{"formula": "schreibersite (Fe3P)", "case": "S on the P site, 25% S", "xc": "DFT (PBE)", "density of states within about 0.4 eV of the Fermi level [states/eV per atom]": 0.913, "spin polarisation near the Fermi level [%]": -33.61, "net spin moment of the cell [μB]": 22.98, "largest spin moment on one atom [μB]": 2.271}
{"formula": "Ti3Nb2CN4", "sg": "Cm", "case": "neutral N-site vacancy (site 3 of 4), 30-atom cell", "xc": "WC", "density of states within about 0.4 eV of the Fermi level [states/eV per atom]": 0.403}
{"formula": "TaNbW2Se8", "sg": "Pmm2", "case": "neutral O interstitial, 24-atom cell", "xc": "PBE+D3(BJ)", "density of states within about 0.4 eV of the Fermi level [states/eV per atom]": 0.245}
{"formula": "Ti2RuAl", "sg": "P4/mmm", "case": "Ga substituting for Al, 12.5% Ga", "xc": "DFT (PBEsol)", "remark": "doubtful: the average over energy may be far from the value at the Fermi level itself, and can even change the other way", "density of states within about 0.4 eV of the Fermi level [states/eV per atom]": 0.813}
{"formula": "NbSiC2", "sg": "P3m1", "case": "Bi on the Si site (site 2 of 3), 16.7% Bi", "xc": "vdW-DF-cx", "density of states within about 0.4 eV of the Fermi level [states/eV per atom]": 0.300}
{"formula": "Zn3BN3", "sg": "P4/mmm", "xc": "DFT (PBE)", "density of states within about 0.4 eV of the Fermi level [states/eV per atom]": 0.055}
{"formula": "ZrPtSe2Te2", "case": "ultrathin sheet", "xc": "r2SCAN meta-GGA", "remark": "doubtful: the average over energy may be far from the value at the Fermi level itself, and can even change the other way", "density of states within about 0.4 eV of the Fermi level [states/eV per atom]": 0.135}
{"formula": "SnSi4C3Ge2", "sg": "Cm", "case": "neutral C-on-Ge antisite defect (3-fold site), 30-atom cell", "xc": "WC", "density of states within about 0.4 eV of the Fermi level [states/eV per atom]": 0.115}
{"formula": "Tl2VCS", "sg": "P-6m2", "case": "Pb on the Tl site, 7.14% Pb", "xc": "DFT (PBE)", "density of states within about 0.4 eV of the Fermi level [states/eV per atom]": 0.521, "spin polarisation near the Fermi level [%]": 58.16, "net spin moment of the cell [μB]": 7.219, "largest spin moment on one atom [μB]": 0.999}
{"formula": "HfTiN2", "sg": "C2", "case": "Bi substituting for Hf (site 3 of 3), 11.1% Bi", "xc": "DFT (PBEsol)", "density of states within about 0.4 eV of the Fermi level [states/eV per atom]": 0.403}
{"formula": "W2Mo3Si3", "sg": "Ibam", "case": "Bi on the Si site (next to 4 Mo, 2 Si and 4 W), 16.7% Bi", "xc": "DFT (PBEsol)", "density of states within about 0.4 eV of the Fermi level [states/eV per atom]": 0.645}
{"formula": "TiTaSi4", "sg": "C2", "case": "Mo on the Ti site, 1 in 5", "xc": "DFT (PBEsol)", "density of states within about 0.4 eV of the Fermi level [states/eV per atom]": 0.417}
{"formula": "Ni7Pt", "sg": "Fm-3m", "case": "Pd on the Ni site (next to 12 Ni), 1 in 28", "xc": "DFT (PBE)", "density of states within about 0.4 eV of the Fermi level [states/eV per atom]": 1.527, "spin polarisation near the Fermi level [%]": -64.01, "net spin moment of the cell [μB]": 19.42, "largest spin moment on one atom [μB]": 0.816}
{"formula": "GaTa4Se8", "sg": "F-43m", "case": "neutral Se-site vacancy (4-fold site), 26-atom cell", "xc": "DFT (PBEsol)", "remark": "doubtful", "density of states within about 0.4 eV of the Fermi level [states/eV per atom]": 0.362}
{"formula": "CoCuInSb", "sg": "Pmn21", "xc": "DFT-LDA", "density of states within about 0.4 eV of the Fermi level [states/eV per atom]": 0.629}
{"formula": "fcc Co", "xc": "DFT (PBEsol)", "density of states within about 0.4 eV of the Fermi level [states/eV per atom]": 1.131, "spin polarisation near the Fermi level [%]": -63.16, "largest spin moment on one atom [μB]": 1.631, "experimental value": "Co (cubic close-packed (fcc), nanocrystalline, Fm-3m): ordered moment 1.8 μB (film, 21.6 nm, for Co, 300 K, SQUID magnetometry)"}
{"formula": "TaMoN2", "sg": "P3m1", "case": "neutral Mo-site vacancy (site 1 of 2), 32-atom cell", "xc": "DFT (PBEsol)", "density of states within about 0.4 eV of the Fermi level [states/eV per atom]": 0.334}
{"formula": "Y3SeS2", "sg": "Immm", "xc": "r2SCAN meta-GGA", "density of states within about 0.4 eV of the Fermi level [states/eV per atom]": 0.420}
{"formula": "ordered Hf0.5Zr0.5C", "sg": "R-3m", "case": "neutral Zr-on-Hf antisite defect, 28-atom cell", "xc": "r²SCAN+SOC", "remark": "doubtful", "density of states within about 0.4 eV of the Fermi level [states/eV per atom]": 0.120}
{"formula": "ordered WAl0.5Ga0.5B", "sg": "C2", "xc": "DFT (PBEsol)", "density of states within about 0.4 eV of the Fermi level [states/eV per atom]": 0.209}
{"formula": "Ag", "sg": "Fm-3m", "xc": "r2SCAN meta-GGA", "remark": "doubtful", "density of states within about 0.4 eV of the Fermi level [states/eV per atom]": 0.313}
{"formula": "hexagonal NiS(11-20) surface", "case": "3.4 Å film", "xc": "DFT (PBEsol)", "density of states within about 0.4 eV of the Fermi level [states/eV per atom]": 1.025}
{"formula": "ordered In0.5Ga0.5P0.5Sb0.5", "sg": "P3m1", "case": "neutral In-on-Sb antisite defect, 36-atom cell", "xc": "DFT (PBEsol)", "density of states within about 0.4 eV of the Fermi level [states/eV per atom]": 0.200}
{"formula": "NaAu2", "sg": "Fd-3m", "case": "Pt substituting for Au, 6.25% Pt", "xc": "DFT (PBE)", "remark": "doubtful", "density of states within about 0.4 eV of the Fermi level [states/eV per atom]": 0.269}
{"formula": "ordered Ta0.5Nb0.5WS2Se2", "sg": "P-6m2", "xc": "PBE+D3(BJ)", "density of states within about 0.4 eV of the Fermi level [states/eV per atom]": 0.401, "shear modulus (Hill average) [GPa]": 37.53, "Young's modulus (Hill average) [GPa]": 92.64, "elastic constant C11 [GPa]": 197.3, "elastic constant C12 [GPa]": 48.77, "elastic constant C13 [GPa]": 9.54}
{"formula": "WRuSi", "sg": "P31m", "case": "Ge substituting for Si (3-fold site), 1 in 9", "xc": "r2SCAN meta-GGA", "remark": "doubtful: the average over energy may be far from the value at the Fermi level itself, and can even change the other way", "density of states within about 0.4 eV of the Fermi level [states/eV per atom]": 0.806}
{"formula": "Ti8C5", "sg": "R-3m", "case": "neutral C-site vacancy (site 1 of 3), 26-atom cell", "xc": "DFT (PBE)", "density of states within about 0.4 eV of the Fermi level [states/eV per atom]": 0.636}
{"formula": "ordered Ta0.75Nb0.25Cr2", "sg": "P3m1", "xc": "optB88-vdW", "density of states within about 0.4 eV of the Fermi level [states/eV per atom]": 1.019}
{"formula": "In2AlP2Sb", "sg": "I4mm", "case": "neutral Sb-on-P antisite defect (next to 5 In), 30-atom cell", "xc": "DFT (PBE)", "density of states within about 0.4 eV of the Fermi level [states/eV per atom]": 0.308}
{"formula": "Zr4Co7Si6", "sg": "Im-3m", "case": "neutral Si-on-Co antisite defect (6-fold site), 34-atom cell", "xc": "SCAN", "density of states within about 0.4 eV of the Fermi level [states/eV per atom]": 0.618}
{"formula": "AuSn", "sg": "Cmcm", "case": "under -1.5% of biaxial strain in the (11-20) plane", "xc": "WC", "density of states within about 0.4 eV of the Fermi level [states/eV per atom]": 0.352}
{"formula": "TiMo3S8", "sg": "P-6m2", "case": "neutral Mo-site vacancy (site 1 of 2), 36-atom cell", "xc": "r2SCAN meta-GGA", "density of states within about 0.4 eV of the Fermi level [states/eV per atom]": 0.316}